Computed values

At the DD-r2SCANH level, C$_{5}$H$_{4}$P$_{2}$O$_{3}$Se$_{2}$ [P$\bar{1}$] shows a computed band gap of 3.74 eV.
According to DFT-HSE06, ordered Pb$_{2}$MgSe$_{2.5}$Te$_{0.5}$ [P$\bar{3}$m1] (biaxial ε$_{∥}$ = +1.2%, (11$\bar{2}$0) plane) has a computed band gap of 0.76 eV.
At the DFT-HSE06 level, the magnesium lutetium bismuth oxide Mg$_{2}$LuBiO$_{6}$ [R3] shows a computed band gap of 3.49 eV.
At the HSE06@PBE level, wurtzite GeC (biaxial ε$_{∥}$ = -1.5%, (0001) plane) shows a computed band gap of 3.17 eV.
According to MS-B86bl, ordered In$_{0.75}$Al$_{0.25}$Sb [P4/mmm] has a computed band gap of 0.00 eV.
At the GW (G₀W₀@r2SCAN) level, Mg3BN3 [P4/mmm] (+0.75% biaxial strain in the (100) plane) shows a computed band gap of 1.72 eV.
At the r2SCAN-L level, Al$_{6}$N$_{3}$As$_{2}$Bi [Cm] shows a computed band gap of 0.00 eV.
At the DFT-HSE06 level, the yttrium zirconium oxide Y$_{2}$ZrO$_{2}$ [I4/mmm] (with the lattice vectors of La$_{2}$ZrO$_{2}$) shows a computed band gap of 0.00 eV.
At the PBEsol+DMFT level, the zirconium niobium tungsten carbide ZrNb$_{2}$WC$_{4}$ [C2/m] shows a computed band gap of 0.00 eV.
At the DFT-r2SCAN level, AsS [Fm$\bar{3}$m] (P = 4.5 GPa) shows a computed band gap of 0.00 eV. In experiments on AsS (P21/c) at ambient pressure, the band gap is 2.4 eV (single crystal, photoconductivity threshold).
According to N12-SX, NaSeO$_{4}$ [P$\bar{1}$] has a computed band gap of 5.30 eV.
At the HSE06+D3 level, α-HgS (biaxial ε$_{∥}$ = +0.75%, (11$\bar{2}$0) plane) (remark: doubtful: two programs disagree under rev-vdW-DF2) shows a computed band gap of 2.60 eV. Measurements on unstrained HgS (α (cinnabar, hexagonal), P3121) find a band gap of 2.0 eV.